PBEsol gives the CdI2-type RhTe₂ (101̄0) surface (film thickness 10.2 Å) an average nearest-neighbor distance of 2.571 Å, a distance between the top and bottom atomic planes of the slab of 8.509 Å and a shortest interatomic distance of 2.533 Å.

Measurements on undoped LaGaO3 (Pnma) find a band gap of 4.4 eV. HSE06 gives the Ga_La⁰ defect in orthorhombic LaGaO₃ (space group Imma) (simulation box of 30 atoms) a computed widest band gap in the vicinity of the Fermi level of 4.220 eV and a computed gap between the highest occupied and lowest unoccupied levels of 4.220 eV.

revPBE predicts that a sheet of As2Sb2Br3Cl3I6 (remark: doubtful: it includes the strain energy of another functional's geometry) has a mixing energy relative to isostructural AsSbCl₃I₃ and AsSbBr₃I₃ sheets of 0.436 meV per atom.

PET-OMAD-S (machine-learned potential) gives the rhombohedral ordered Ga₀.₅Al₀.₅P (112̄0) surface (space group R3m) (film thickness 5.8 Å) a γ_surf of 1.0 J/m2.

PBE gives the Ag_Mg defect in monoclinic MgSbF₅ (space group P2₁/c) (1/4 substitution) a computed widest band gap in the vicinity of the Fermi level of 3.679 eV and a computed gap between the highest occupied and lowest unoccupied levels of 0.325 eV.

PBE0@PBE gives an atomically thin sheet of monoclinic Li₃AuH₄O₄ (space group Cm) (1L) a computed band gap of 2.7 eV.

In the lab, InN (P63mc) shows a band gap of 0.67 eV (direct). r2SCAN0 gives wurtzite InN a computed Eg^dir of 1.394 eV.

PBEsol predicts that Pb substituting for Ti (site 2 of 2) in HfTi2TaSi8 (space group Pm) (1 in 4) has a substitution energy of 5.8 eV.

r2SCAN+D3(BJ) predicts that a sheet of Mo2S3Te (space group Cm) (2 layers) has a direction-averaged hole mass mh (harmonic mean) of 1.968 m_e.

LDA predicts that an atomically thin sheet of GaTe has an electron affinity of 3.8 eV.

LDA gives a neutral H interstitial in Ta (space group Im-3m) (32-atom cell, from the pure elements) (remark: doubtful: it includes the strain energy of another functional's geometry) an energy of formation of -0.9 eV.

r2SCAN+D3(BJ) predicts that the (11-20) surface of In2Ga3PAs4 (space group R3m) (8.2 Å film) (remark: doubtful: it includes the strain energy of another functional's geometry) has a γ_surf of 0.8 J/m2.